First-principles data

r2SCAN predicts that SnHf₇O (P3m1, no. 156) has a cell volume per atom of 20 Å3/atom.
r2SCAN+rVV10 gives BC35N2 (Cm) a cell volume per atom of 9 Å3/atom.
r2SCAN gives Nd2Ir2O7 (Fd-3m) a cell volume per atom of 13 Å3/atom.
r2SCAN+rVV10 gives SnHgK₂Te₄ (I4̄2m, no. 121) a cell volume per atom of 34 Å3/atom.
r2SCAN gives Nb₇Sn₃O₂₀ (C2/c, no. 15) a cell volume per atom of 13 Å3/atom.
r2SCAN predicts that NbRaO₃ (Pm3̄m, no. 221) has a cell volume per atom of 14 Å3/atom.
r2SCAN predicts that Ag2In7Ga3S16 (R3m) has a cell volume per atom of 22 Å3/atom.
r2SCAN+rVV10 gives OsC₂O₂I₂ (P2₁/c, no. 14) a cell volume per atom of 24 Å3/atom.
In experiments on Ta4SrO11 (P6322), the volume is 13.05 Å³/atom (295 K, diffraction). HSE06 predicts that Ta₄SrO₁₁ (P6₃22, no. 182) has a cell volume per atom of 13 Å3/atom.
r2SCAN predicts that GaGeAsO₆ (P4₂nm, no. 102) has a cell volume per atom of 9 Å3/atom.
r2SCAN gives ScS₂H (R3m, no. 160) a cell volume per atom of 20 Å3/atom.
HSE06 gives TiZnCu₂S₄ (I4̄2m, no. 121) a cell volume per atom of 19 Å3/atom.
r2SCAN predicts that MoTaC (P31m, no. 157) has a cell volume per atom of 13 Å3/atom.
r2SCAN predicts that Pt₂RhNi (P4/mmm, no. 123) has a cell volume per atom of 14 Å3/atom.
r2SCAN predicts that ZnY₆S₄ (Cmcm, no. 63) has a cell volume per atom of 23 Å3/atom.
r2SCAN predicts that Fe₃MnSiSe₂Cl₂ (P3m1, no. 156) has a cell volume per atom of 20 Å3/atom.
HSEsol gives monoclinic GeAs (C2/m, no. 12) a cell volume per atom of 23 Å3/atom.
r2SCAN+U+rVV10 gives CuCrO4 (P-1) a cell volume per atom of 14 Å3/atom.
r2SCAN predicts that Sr2Zr3N5 (P21/m) has a cell volume per atom of 14 Å3/atom.
r2SCAN+U+rVV10 gives ScCu₃O₆ (C2/m, no. 12) a cell volume per atom of 11 Å3/atom.
HSE06 predicts that ReLiN₂ (P6₃/mmc, no. 194) has a cell volume per atom of 9 Å3/atom.
r2SCAN gives GaRh₂RuMnSi (P3m1, no. 156) a cell volume per atom of 13 Å3/atom.
As measured, CoLuO3 (Pnma) has a volume of 10.01 Å³/atom (diffraction). r2SCAN+U gives CoLuO₃ (P6₃cm, no. 185) a cell volume per atom of 12 Å3/atom.
r2SCAN gives Fe₂Te₃O₉ (P6₃/m, no. 176) a cell volume per atom of 15 Å3/atom.
PBEsol predicts that TiGe (Pnma, no. 62) has a cell volume per atom of 16 Å3/atom.
r2SCAN predicts that Nb₆Sc₅ZnO₂₄ (P1̄, no. 2) has a cell volume per atom of 12 Å3/atom.
r2SCANh gives Ti4Sn11TeO32 (Fmmm) a cell volume per atom of 12 Å3/atom.
r2SCAN+rVV10 predicts that KSe₂ (I4/mcm, no. 140) has a cell volume per atom of 30 Å3/atom.
r2SCAN+rVV10 gives WRbO₃ (P6₃/mmc, no. 194) a cell volume per atom of 14 Å3/atom.
r2SCAN predicts that Ta9Au8C6 (P-3) has a cell volume per atom of 15 Å3/atom.
r2SCAN gives Ga3AlO6 (R-3) a cell volume per atom of 9 Å3/atom.
r2SCAN gives MgPm₃₁N₃₁S (I4mm, no. 107) a cell volume per atom of 17 Å3/atom.